Y2ScAlO6 (P-6m2), neutral Li interstitial, relative to the pure elements, supercell of 30 atoms by LDA (remark: doubtful: it includes the strain energy of another functional's geometry) => defect formation energy 0.97 eV
PtNi2(001) surface (Immm), thickness t = 7.7 Å by PBE => work function 3.99 eV
SnPbSSe (Pmc21), Pb-site Sb, x_Sb = 25% by LDA => theoretical widest gap near the Fermi level 0.252 eV, theoretical gap between filled and empty levels 0.000 eV
MgNSe3, neutral Mg vacancy defect in a sheet, supercell size: 30 atoms by LDA (remark: doubtful) => work function 5.48 eV
TiGa3, (100) film, about 8 Å thick by PBE => density of states within about 0.2 eV of the Fermi level 0.723 states/eV per atom
ordered In0.5Ga0.5S (P-3m1), freestanding sheet, 3L by HSE06@PBE => theoretical band gap 2.20 eV
rock-salt BaO (Fm-3m), (110) surface, 9.9 Å film by PBE => surface energy 0.81 J/m²
Ga2S3 (R-3c) by r2SCAN => volume 18.2 Å³ per atom [measured: Ga2S3 (Cc): volume = 21.34 Å³/atom (294 K, diffraction)]
Zr2N (P42/mnm), (100) surface, 8.1 Å film by PBEsol => surface energy 2.58 J/m²
Si3C2Ge (I-4m2), P substituting for C, 1 in 10 by PBEsol => density of states within about 0.4 eV of the Fermi level 0.201 states/eV per atom
natroxalate (NaCO2), (001) surface, thickness t = 20.8 Å by r2SCAN => surface energy 1.90 J/m²
PbTi3(0001) surface (P63/mmc), thickness t = 7.0 Å by LDA => surface energy 1.75 J/m²